Crystal, Symmetry, Case, lab value, Theory, Average volume per atom [Å^3/atom]
Ba6MoWO12, R-3, (10-10) in-plane biaxial strain of -1%, -, HSE, 18.1
HfTaMn2, P4/mmm, -, -, PET-OMat-S (machine-learned potential), 15.0
HfGe2, Cmcm, -, volume 18.03 Å³/atom (diffraction), r²SCAN, 17.7
BeAg2GeSe4, Ama2, -, -, GGA-PBEsol, 22.8
Ga3AlN3P, R3m, -, -, r²SCAN, 13.2
CrMo3, Fm-3m, under 5 GPa, -, optB88-vdW, 14.6
Mg4Zn2STe5, P3m1, -, -, LDA, 23.4
PbTi2SnO6, Fm-3m, under 4 GPa, -, SevenNet-l3i5 (machine-learned potential), 12.2
PtCo3Ge2, P-6m2, -, -, N12, 12.3
W2N3Cl3, Pm, -, -, rev-vdW-DF2, 16.8
Ta9Cu, Cmmm, -, -, PET-OMAD-S (machine-learned potential), 17.1
Co2Pt, Cmcm, -, -, r2SCAN+rVV10, 12.3
Cd2Be4Se3Te3, P3m1, +2.4% biaxial strain in the (0001) plane, -, r²SCAN, 24.5
Li2CdSTe, P3m1, (0001) in-plane biaxial strain of +4.5%, -, GGA-PBEsol, 22.9
Bi2Se3, P31c, +1% biaxial strain in the (10-10) plane, unstrained Bi2Se3 (R-3m): volume 28.38 Å³/atom (diffraction), r²SCAN, 31.2
TaNbNi2Si2, Pmn21, under 8 GPa, -, HISS, 12.7